CuC4ONH7Cl (C2/m): theory against experiment

Volume. Calculations give 10.04 Å³/atom with r²SCAN+rVV10. Experiment gives 10.60 Å³/atom (100 K, diffraction).